Calculations on Mg2Al2Po5 (P-3m1) with HSE06 hybrid DFT (remark: without spin-orbit coupling) yield a calculated Eg of 0.26 eV.

Calculations on Bi5S7 (bismuth sulfide) (C2/m) with r2SCAN meta-GGA yield a calculated Eg of 0.00 eV.

With HSE06 hybrid DFT, we obtain for Ni2Ge3O8 (C2/m) a calculated Eg of 4.15 eV.

Calculations on Ruddlesden–Popper Ba3Zr2O7 (start: r²SCAN) with GW (G₀W₀@r2SCAN) yield a calculated Eg of 5.19 eV.

With HSE06 hybrid DFT, we obtain for ordered Sr1.25Ca0.75Si (Pm) a calculated Eg of 0.83 eV.

Calculations on ZnSn2O5 (zinc tin oxide) (Cmcm) with HSE06 hybrid DFT yield a calculated Eg of 2.81 eV.

With r2SCANh, we obtain for Ag2InGaTe4 (silver indium gallium telluride) (I-4) a calculated Eg of 1.19 eV. As measured, AgGa0.5In0.5Te2 (alloy, I-42d) has a band gap of 1.14 eV (film, optical absorption).

Calculations on hexagonal RbMgF3 (P63/mmc) with HSE06 hybrid DFT yield a calculated Eg of 9.43 eV.

Calculations on NbBe16Sn7Ge8As32 (P-4) with HSE06 hybrid DFT yield a calculated Eg of 1.04 eV.

Calculations on ordered Ge0.0625Si0.9375 (P1) with HSE06 hybrid DFT yield a calculated Eg of 1.12 eV.

With DFT (PBEsol), we obtain for AuCu3-type NdPt3 (remark: 4f levels left out) a calculated Eg of 0.00 eV.

Calculations on Y6MoO12 (R-3) with HSE06 hybrid DFT yield a calculated Eg of 3.84 eV.

Calculations on BaZn2O3 (barium zinc oxide) (Immm) with G0W0 with spin-orbit coupling yield a calculated Eg of 3.57 eV.

Calculations on Y3Rh (Pnma) (no spin) with r2SCAN meta-GGA yield a calculated Eg of 0.00 eV. Experiment gives Y3Rh (Pnma) a band gap of 0 eV (a metal, no gap).

Calculations on stannite Cu2MgSnS4 with HSE06 hybrid DFT yield a calculated Eg of 1.51 eV. Experiment gives it a band gap of 1.6 eV.

With HSE06 hybrid DFT, we obtain for double perovskite Ba2LuNbO6 a calculated Eg of 4.59 eV.